We ran LAK on NdCd [Pm-3m] (-1% biaxial strain in the (110) plane) and found that its magnetic moment per atom is 1.98 μ_B/atom.
We ran HSE06@PBE on Cs2O [R-3m] (+3% uniaxial strain along [1-100]) and found that its calculated smallest direct gap is 2.296 eV. In experiments on unstrained Cs2O (R-3m), the smallest direct gap is 2.2 eV (powder, 4.2 K, optical absorption).
We ran DFT (PBEsol) on Cu2ZnSnO4 [P-3m1] and found that its near-E_F spin polarization is -42.91 % and its highest spin moment of any atom is 0.170 μ_B.
When Hf9ReMn3As [P6_3/mmc] is calculated with DFT (PBE), the volume is 18.9 Å^3/atom.
When KBiHf2O6 [Pmm2] is calculated with PW91, the calculated electronic band gap is 3.38 eV.
We ran r²SCAN+rVV10 on CoFe [P3m1] and found that its magnetic moment per atom is 2.22 μ_B/atom. In the lab, CoFe (Pm-3m) shows a saturation moment per atom of 2.5 μB (0 K).
We ran PET-OMat-S (machine-learned potential) on W6PtAg [Pm-3] and found that its E_f is 0.29 eV atom⁻¹.
We ran PET-MAD-S 1.6+D3(BJ) (machine-learned potential) on NaCuSe [P4/nmm] (+1.6% isotropic strain within the (110) plane) and found that its strain-induced change in total energy is 2.246 meV atom⁻¹ and its average in-plane stress (σ_xx + σ_yy)/2 (tensile > 0) is 1.205 GPa.
We ran LDA (VWN) on FeNiB [Fmmm] and found that its magnetic moment per atom is 0.44 μ_B/atom.
When Ag3CuI4 [P-43m] (+2.4% isotropic strain within the (110) plane) is calculated with GFN1-xTB (tight binding), the m_e* is 0.32 m_e.
When LaYTa2O8 [P2] is calculated with PBE0@PBE, the calculated smallest direct gap is 6.806 eV.
We ran MACE-MPA-0 (machine-learned potential) on Pd2Pt3 [R-3m] and found that its wavenumber of the lowest-lying optical phonon at the Brillouin zone centre (negative if imaginary) is 43.07 cm-1.
When ordered Hf0.5Ti0.5N [P4/mmm] (pressurized to 2.5 GPa) is calculated with DFT (PBEsol), the a is 3.085 angstrom, the unit-cell edge length c is 4.353 angstrom, the mass per unit volume is 10.20 g cm⁻³, the avg. NN distance r_NN is 2.177 angstrom, the shortest Ti–neighbor distance in the first coordination shell is 2.177 angstrom and the maximum first-shell bond length around titanium is 2.181 angstrom.
We ran DFT (PBEsol) on Nb4C3Hf [P6_3/mmc] (+3% isotropic strain within the (0001) plane) and found that its volume is 13.9 Å^3/atom.
When a 2D slab of MnNiP2S6 (+2% uniaxial strain along the shortest lattice vector) is calculated with DFT (PBE), the magnetic moment per atom is 0.70 μ_B/atom.
When Ti2RuCu [P4mm] is calculated with DFT (PBEsol), the DOS near E_F (about ±0.2 eV) is 0.922 states/eV per atom, the Fermi-surface average of v_F is 2.766 10⁵ m/s, the direction-averaged Drude plasma frequency is 4.083 eV, the basal-plane Drude plasma energy ħω_p is 3.912 eV, the unscreened plasma frequency along c is 4.406 eV and the direction-averaged ρλ is 9.797 10⁻¹⁶ Ω m².
We ran DFT (PBEsol) on Zr6Al2CO [C2/m] (+1.2% isotropic strain within the (001) plane) and found that its a is 11.54 angstrom, its b lattice parameter is 3.410 angstrom, its unit-cell edge length c is 8.914 angstrom, its mass per unit volume is 5.961 g cm⁻³, its avg. NN distance r_NN is 2.400 angstrom and its shortest C–neighbor distance in the first coordination shell is 2.270 angstrom.
We ran PBE+D3(BJ) on In2S3 [R-3m] (-0.75% isotropic strain within the (0001) plane) and found that its lattice strain perpendicular to the (0001) planes is 0.659 %.
When ordered InTe0.25Se0.5S0.25 [P3m1] is calculated with PET-MAD-S 1.6+D3(BJ) (machine-learned potential), the wavenumber of the lowest-lying optical phonon at the Brillouin zone centre (negative if imaginary) is 19.68 cm-1.
When a 2D slab of ordered Sn0.5Ge0.5Sb2Te4 (uniaxial strain ε_yy = -1.6%, y in-plane and ⊥ shortest lattice vector) is calculated with PBE+D3(BJ) (remark: doubtful), the E_vac − E_VBM is 4.79 eV.
When HfMoCSi [R3m] is calculated with PET-MAD-S 1.6 (machine-learned potential), the Hill-averaged shear modulus G_H is 91.58 GPa, the polycrystalline Young's modulus (Hill) is 237.3 GPa, the elastic stiffness coefficient c11 is 301.1 GPa, the elastic stiffness coefficient c12 is 117.3 GPa, the elastic stiffness coefficient c13 is 145.0 GPa and the elastic stiffness coefficient c33 is 333.1 GPa.
When AuReO4 [I4_1/a] is calculated with r2SCAN meta-GGA (remark: doubtful: it relaxed to a cell whose proportions differ from the given one's by over 8%), the directional harmonic mean hole mass ⟨1/m_h*⟩⁻¹ is 2.268 m_e, the elastic stiffness coefficient c11 is 58.00 GPa, the elastic stiffness coefficient c12 is 33.61 GPa, the elastic stiffness coefficient c13 is 49.07 GPa and the elastic stiffness coefficient c33 is 78.87 GPa.
We ran DFT (PBE) on PtSi [Pm-3m] and found that its incompressibility is 184 GPa.
We ran MACE-MPA-0 (machine-learned potential) on ordered Sn1.5Ge0.5SiN4 [Pm] ((001)-plane biaxial strain: +2.4%, cell clamped out of plane) and found that its strain-induced change in total energy is 13.12 meV atom⁻¹ and its average in-plane stress (σ_xx + σ_yy)/2 (tensile > 0) is 6.166 GPa.
We ran DFT (PBEsol) on ordered PbGe2.5Si2.5 [Pm] and found that its calculated electronic band gap is 0.00 eV.
We ran DFT (PBEsol) on Ti2SiTe6 [C2/m] ((001)-plane biaxial strain: +2%, cell clamped out of plane) and found that its DOS near E_F (about ±0.2 eV) is 0.468 states/eV per atom.
We ran PET-OMat-S (machine-learned potential) on ZrGe3O8 [C222] (-1% isotropic strain within the (100) plane) and found that its volume is 11.7 Å^3/atom.
When NbMo [R-3m] is calculated with r²SCAN+SOC, the volume is 17.2 Å^3/atom.
When ScYN2 [P4/mmm] is calculated with DFT-LDA, the elastic stiffness coefficient c44 is 147.8 GPa.
We ran DFT (PBE) on Pb3S2Se [I4/mmm] (+0.5% [001] uniaxial strain) and found that its calculated smallest direct gap is 0.400 eV.
We ran PBE0@PBE on LaLuSi2O7 [C2] (applied [100]–[010] shear of +2.25%) and found that its calculated smallest direct gap is 7.524 eV.
When TiCoSi [Pnma] is calculated with DFT (PBE), the maximum first-shell bond length around silicon is 2.632 angstrom.